Computed values

HgMg4S5 (space group I-4), +4.5% uniaxial deformation along [110]; HSE; c lattice constant: 5.548 Å; density ρ: 3.241 g/cm3; avg. NN distance rNN: 2.464 Å; minimum first-shell distance around Hg: 2.574 Å; maximum first-shell Hg–neighbour separation r_max: 2.580 Å; strain averaged over the two transverse directions: -1.672 %
FeCo8 (space group I4/mmm), -1.6% uniaxial strain along [100]; GGA-PBEsol; c lattice constant: 3.501 Å; density ρ: 9.341 g/cm3; avg. NN distance rNN: 2.407 Å; minimum first-shell distance around Co: 2.391 Å; maximum first-shell Co–neighbour separation r_max: 2.497 Å; strain averaged over the two transverse directions: 0.474 %
HgAl2O4 (space group P-42m); GGA-PBEsol (remark: doubtful); c lattice constant: 5.203 Å
HgMg4Se2Te3 (space group R3m), -0.8% uniaxial strain along [11-20]; r²SCAN; c lattice constant: 54.53 Å; density ρ: 4.498 g/cm3; avg. NN distance rNN: 2.694 Å; minimum first-shell distance around Hg: 2.680 Å; maximum first-shell Hg–neighbour separation r_max: 2.796 Å; strain averaged over the two transverse directions: 0.264 %
anti-Ruddlesden–Popper Ca4Bi2O, +1.5% uniaxial deformation along [100]; HSE; c lattice constant: 16.49 Å; density ρ: 5.255 g/cm3; avg. NN distance rNN: 2.713 Å; minimum first-shell distance around Ca: 2.366 Å; maximum first-shell Ca–neighbour separation r_max: 2.685 Å; strain averaged over the two transverse directions: -0.343 % [measured: unstrained Ca4Bi2O (I4/mmm): c = 16.505 Å]
KLiIrCl6 (space group P312); GGA-PBEsol (remark: doubtful); c lattice constant: 6.858 Å
MoTlF6 (space group R-3); GGA-PBEsol (remark: doubtful); c lattice constant: 16.45 Å [measured: c = 7.885 Å (powder XRD)]
Ni5GaP (space group P4/mmm), (100)-plane biaxial strain: +1.6%; r²SCAN; c lattice constant: 6.258 Å; density ρ: 8.180 g/cm3; avg. NN distance rNN: 2.306 Å; minimum first-shell distance around P: 2.204 Å; maximum first-shell P–neighbour separation r_max: 2.243 Å; strain perpendicular to the (100) plane: -1.587 %